DFT results

Q: What does LAK on r2SCAN geometries give for an O atom (bonded to 2 In and 2 Zn; 2.84 Å from the defect) at interstitial H (charge -1; as H on metal; nearest metals Zn at 1.8 Å, In at 1.9 Å, Zn at 2.0 Å, Zn at 3.0 Å and In at 3.1 Å) in amorphous In-Zn oxide (In:Zn = 1:1) (remark: such values missed their lab check; a learned potential made the glass; it may ionize in a larger cell; usually not the lowest form at this charge)?
A: The ¹⁷O QCC (C_Q) is 2.23 MHz.

Q: What does r2SCAN + one-dimensional multiphonon theory with HSE06 coupling give for substitutional Te (TeSi) in diamond cubic Si (spin magnetic moments of 1 and 0 μB in charge states +1 and 0, respectively) (remark: other routes probably dominate; such values missed their lab check badly, and real capture can be far faster)?
A: The σn (direct multiphonon, 300 K, q = +1) is 8.4e-15 cm².

Task: estimate the PBE0-D3(BJ)//ωB97X-D3(BJ) result for gaseous MoCl5(AsH3) (name: (arsine)pentachloromolybdenum) (remark: not checked against measurements).
Answer: vertical IP 8.74 eV, adiabatic ionization energy (AIE) with the cation as a loose complex of fragments 8.08 eV, EA_vert 3.50 eV, adiabatic electron affinity (AEA) 3.89 eV and vertical photodetachment energy of the anion 4.05 eV

Task: estimate the HSE06-D3//r2SCAN+rVV10 result for H2O adsorbed on amorphous SiO2 with 4.1 OH per nm² (coverage 0.69 per nm², intact) (remark: the same calculation in r2SCAN+rVV10 missed its lab check; one small patch, and a learned potential made the glass; the surface is metastable, as it has a lower form).
Answer: adsorption energy, negative when adsorption is favourable -0.75 eV

Q: What does r²SCAN give for a Ge atom occupying a Ti lattice site (GeTi) in rhombohedral BaTiO₃?
A: The QTAIM charge of the Ge atom with the defect in the +2 charge state is 2.52 e and the QTAIM charge of the Ge atom with the defect in the 0 charge state is 2.46 e.

Task: estimate the r²SCAN result for substitutional W (WGe) in diamond-cubic Ge (Fd3̄m) (charge state 0, 2 unpaired spins).
Answer: shortest W–Ge distance around W (×4) 2.48 angstrom and stretching force constant between tungsten and each of its 4 nearest germanium atoms 9.8 eV/Å²

Q: What does scalar-relativistic r2SCAN give for a free pair of neutral sodium and mercury atoms (lowest-energy electronic solution found)?
A: The energy gap between the two lowest electronic configurations found at 2.6 Å is 0.97 eV.

Task: estimate the PBE0-D3(BJ)/SMD//B3LYP-D4 with no outer waters result for the aqueous conversion of [Pb(NH2OH)(OH)(H2O)4]⁺ (distorted pentagonal pyramidal, singlet, ligand bound by 1 amine N, protonated at O on N) to [Pb(NH2OH)(OH)(H2O)2]⁺ (seesaw, singlet, ligand bound by 1 amine N, protonated at O on N) (balanced by liquid water; ligand, in any protonation state: hydroxylamine) (remark: not checked against measurements).
Answer: standard ΔG at 25 °C -26.0 kJ/mol

Q: What does CCSD(T)//ωB97X-D3(BJ) give for the O-loss channel forming IrF₂⁻ in DEA to gaseous IrOF₂ (remark: not checked against measurements; some of this molecule's thresholds have a large triples correction)?
A: The Eth (thermochemical, 0 K) is 1.45 eV.

Task: estimate the ωB97M-V/SMD//B3LYP-D4 result for the second intermediate in the aqueous cleavage of the Si-C bond of Si(OSiH3)2(OH)-CH3 (a cluster model of a low-k organosilicate) by acid hydrolysis with H3O⁺ (3 further explicit waters, etchant at 1 mol/L, dissociative path; at this point: with the bond whole).
Answer: Wiberg bond index of the Si–C bond to the leaving group 0.17, IAO charge on the central Si atom 1.99 e and intrinsic atomic orbital (IAO) charge of the departing carbon -0.72 e

Task: estimate the HSE result for a Mg interstitial (Mgᵢ) in hexagonal BN.
Answer: shortest Mg–N separation, defect charge +2 2.24 angstrom, shortest Mg–B separation, defect charge +1 2.22 angstrom and shortest Mg–B separation, defect charge 0 2.13 angstrom

Q: What does HSE06 on r2SCAN geometries give for an O atom (bonded to 2 Ga and 1 Zn; 2.44 Å from the defect) at an O vacancy holding one H (charge -1; as H on metal; the missing O was bonded to 2 In and 2 Zn; nearest metals In at 1.7 Å, Zn at 1.8 Å, In at 2.1 Å, Zn at 2.3 Å and Ga at 3.4 Å) in reduced-density amorphous InGaZnO₄ (ρ = 5.24 g cm⁻³) (remark: such values missed their lab check; a learned potential made the glass; it may ionize in a larger cell; metals trap two of the electrons, and in HSE06 such forms are almost never as stable as charge +1)?
A: The ¹⁷O QCC (C_Q) is 6.19 MHz.

Q: What does LDA give for o-HfO₂ (Pca2₁, polar) with 3.12% of O sites vacant and uncompensated (unstressed, Hf₃₂O₆₂ simulation cell, uniform polarization switching through a tetragonal intermediate structure) (remark: not checked against measurements)?
A: The switching barrier Eb is 75.4 meV per formula unit, the energy difference between the reversed and initial states at fixed dopant positions is 0.0 meV per formula unit and the half the switched polarization along c is 58.3 μC/cm2.

Q: What does transition-state theory on rev-vdW-DF2//r2SCAN+rVV10 give for the reaction SiMe3(NMe2) → C5H14NSi* + H* (by C-H scission, on the surface's metal atoms; SiMe3(NMe2) = (dimethylamino)trimethylsilane) on bare tetragonal W2N(001), of the β-Mo2N type (10 Pa gas pressure, 1.46 nm² cell) (remark: this method missed its lab check on sticking probabilities; a structure isn't fully relaxed; its electronic state is in doubt; the slab has a lower form)?
A: The Ea(from adsorbed state, 250 °C) in the Arrhenius rate law is 0.40 eV, the log k (base 10, k in s⁻¹) for the surface reaction from the adsorbed state at 250 °C is 8.3, the base-10 logarithm of the reverse rate coefficient in s⁻¹ at 250 °C is -0.9 and the log10 of the reaction probability per surface collision at 250 °C is 0.0.

Task: estimate the PBE0-D3(BJ) result for gaseous SiF3(OCH2CF3).
Answer: permanent dipole moment 2.16 D, HOMO energy, E_HOMO -10.04 eV, calculated HOMO-LUMO energy gap 9.62 eV, zero-point correction 153.2 kJ/mol, S°_298 421 J/(mol K) and strongest infrared absorption peak, harmonic wavenumber 1201 cm^-1

Task: estimate the r²SCAN result for a Ni atom occupying a Ga lattice site (NiGa) in wurtzite GaN (lowest-energy configuration for each charge state) (remark: not checked against measurements).
Answer: defect relaxation volume for q = 0 -0.7 Å^3, slope of the defect formation energy versus biaxial strain in the (001) plane (tensile positive) for charge state 0 15 meV/% and strain coefficient of the formation energy for uniaxial stress along [100], tension positive, charge state q = 0 5 meV/%

Measurements on Nb2CP (P63/mmc) find a = 3.28, c = 11.5 Å (powder).
Q: What does r²SCAN give for Nb2CP (P63/mmc)?
A: The lattice parameter a is 3.305 angstrom and the cell length c is 11.546 angstrom.

Task: estimate the a collision-limit estimate on r2SCAN-D4//PBE0-D3(BJ) result for the gas-phase reaction Ga(iPr)3 → Ga(iPr)2 + iPr (remark: not checked against measurements).
Answer: log10 of an upper bound on the high-pressure rate constant in s⁻¹ at 200 °C -5.8, log10 of an upper bound on the high-pressure rate constant in s⁻¹ at 300 °C -1.1 and log10 of an upper bound on the high-pressure rate constant in s⁻¹ at 400 °C 2.1

Q: What does r²SCAN give for an O atom (bonded to 3 In and 1 Zn at 2.00 to 2.24 Å) in non-crystalline In–Ga–Zn oxide with [In]:[Ga]:[Zn] = 5:1:6 (sample 1, generated by quenching, no defect introduced) (remark: such values missed their lab check; a learned potential made the glass)?
A: The ¹⁷O QCC (C_Q) is -2.11 MHz and the EFG asymmetry parameter η is 0.79.

Task: estimate the RPBE result for a Re atom occupying a Mo lattice site (ReMo) in MoSi₂ (I4/mmm) (remark: not checked against measurements).
Answer: relative formation energy of Re (most stable site = 0) under extreme Mo-rich conditions, at which a native defect forms at no energy cost 0.00 eV, relative formation energy of Re (most stable site = 0) under extreme Si-rich conditions, at which a native defect forms at no energy cost 0.00 eV and formation energy above that of the most favorable Re site, for chemical potentials at the middle of their allowed range 0.00 eV

Task: estimate the RPBE//rev-vdW-DF2 result for an adlayer of CH3O on Si/Ti-terminated C54-TiSi2(131) (axes a < b < c) (1.11 nm² cell) (remark: not checked against measurements; the surface itself rearranges; at best metastable in rev-vdW-DF2; may be far too high, as forms that rebuild the surface were set aside).
Answer: E_f/adsorbate (mean) at 12.7 per nm², gas references CH₄, H₂O and H₂ 1.77 eV and E_f/adsorbate (mean) at 13.6 per nm², gas references CH₄, H₂O and H₂ 2.02 eV

Task: estimate the r2SCAN+rVV10 result for lanthanum- and silicon-doped Pca2_1 Hf₀.₅Zr₀.₅O₂ with the two dopants on 6.25% and 3.12% of the cation sites respectively and 1.56% of the O sites vacant for charge compensation (σ = 0, single SQS configuration, Zr₁₅Hf₁₄La₂SiO₆₃).
Answer: mean qB(La) 2.15 e, mean qB(Hf) 2.73 e, mean qB(Zr) 2.69 e, mean qB(Si) 3.28 e and mean qB(O) -1.37 e

Task: estimate the optB88-vdW//rev-vdW-DF2 result for CH₂CCC* dissociation into CH₂C* and C2* on the Co/Si-terminated CoSi(100) surface (remark: not checked against measurements).
Answer: ΔEr (each adsorbed species calculated separately) 0.63 eV

Task: estimate the transition-state theory on rev-vdW-DF2 on r2SCAN+rVV10 geometries result for one He atom on free-standing monolayer 1H-MoS2 with two S vacancies, one in each face and as close as they can be (remark: not checked against measurements; bonds of the sheet break open; rough, by a factor of ten or more; no tunnelling).
Answer: log10 of the permeation rate per pore in s⁻¹ from the gas at 1 bar and 25 °C -61.7 and log10 of the permeation rate per pore in s⁻¹ from the gas at 1 bar and 400 °C -23.6

Task: estimate the transition-state theory on r2SCAN+rVV10 result for the reaction [C7H5O]* + Mo(CO)6 → [C7H5O]Mo(CO)5* + CO at a full inhibitor layer of benzaldehyde (bound by benzaldehyde → C7H5O* + ½ H2; 2.0 per nm²) on clean W(110) (10 Pa gas pressure, 1.48 nm² cell) (remark: not checked against measurements; with estimated vibrations).
Answer: log10 A (s⁻¹), reaction from the adsorbed state, 250 °C 13.1 and log k (base 10, k in s⁻¹) for the surface reaction from the adsorbed state at 250 °C -1.3

Task: estimate the HSE result for O interstitial in a TiN(001)/monoclinic ZrO₂(010)/TiN(001) stack containing 5.5 additional O per nm² (in ZrO₂ (monoclinic), d = 8.1 Å from the outer electrode plane at interface 1, 9.2x10^13 cm^-2) (remark: one site in one model; a lone defect's would differ; only one void was searched; not checked against measurements).
Answer: ΔEf at the gate-electrode Fermi level, O₂ molecules as reference -0.56 eV

Q: What does rev-vdW-DF2 give for BH₃* dissociation to BH₂* + H* on Cl/Mo(110) with 5.3 Cl atoms/nm² (A = 1.12 nm²) (remark: this method missed its lab check on clean surfaces' barriers; any barrier to entering the layer is left out)?
A: The saddle-point energy with respect to the gaseous reactant is -2.11 eV.

Task: estimate the LAK on r2SCAN geometries result for an O atom (bonded to 1 Ga and 3 Zn at 1.90 to 2.13 Å) in non-crystalline In–Ga–Zn oxide with [In]:[Ga]:[Zn] = 1:1:4 (sample 1, generated by quenching, no defect introduced) (remark: such values missed their lab check; a learned potential made the glass).
Answer: ¹⁷O QCC (C_Q) -2.10 MHz

Q: What does r²SCAN give for a Zn atom (bonded to 4 O; 3.26 Å from the defect) at interstitial H (charge -1; as a hydroxyl; nearest metals Zn at 2.5 Å, Zn at 2.7 Å, Zn at 2.8 Å, Ga at 2.9 Å and Ga at 3.0 Å) in amorphous gallium-zinc oxide (1:2 Ga:Zn) (remark: such values missed their lab check; a learned potential made the glass; it may ionize in a larger cell; metals trap two of the electrons, and in HSE06 such forms are almost never as stable as charge +1)?
A: The ⁶⁷Zn quadrupolar coupling constant C_Q is 23.2 MHz and the EFG asymmetry parameter η is 0.75.

Q: What does r2SCAN+rVV10 give for the etch step (*N)2SiF2 + MeOH(g) → (*N)SiF2(OCH3) + *NH (MeOH breaking the Si-N back bond; once the site has reacted with 1 HF; the site also has a dative bond to *NH2) on β-Si₃N₄(0001) (NH₂: 6.0 nm⁻², NH: 6.0 nm⁻²) (in-plane cell area of 1.50 nm²)?
A: The change in zero-point energy from the adsorbed reactant to the transition state is -0.01 eV, the zero-point vibrational energy (ZPVE) contribution to the transition state energy relative to isolated reactants is 0.03 eV and the ΔZPE for reactant adsorption is 0.04 eV.

Q: What does DD-PBE0 give for interstitial O in a non-crystalline In-Ga-Zn mixed oxide (In:Ga:Zn = 4:2:3 by moles of metal) (at a site where it rests at charge 0 as a peroxide ion, with O bonded to Ga at 1.96 Å, In at 2.19 Å, and O bonded to In at 2.09 Å, Zn at 2.19 Å, In at 2.64 Å, Fermi level at the conduction band minimum, against ½O2) (remark: a learned potential made the glass; not checked against measurements, and a related check on crystals missed; a single hole may be bound too weakly; one site in one model; includes a lasting rearrangement of the glass)?
A: The E^f (q = -1) is -0.13 eV.

Q: What does r²SCAN give for 75% Zr-substituted polar orthorhombic HfO₂ (Pca21) with layer-by-layer dopant filling of adjacent cation planes normal to a (unstressed, Zr₂₄Hf₈O₆₄ simulation cell, uniform polarization switching through a tetragonal intermediate structure) (remark: the same calculation in r2SCAN+rVV10 missed its lab check; real films switch at far lower fields)?
A: The intrinsic Ec from the steepest slope of the path (forward) is 12.2 MV/cm and the intrinsic Ec from the steepest slope of the path (backward) is 12.2 MV/cm.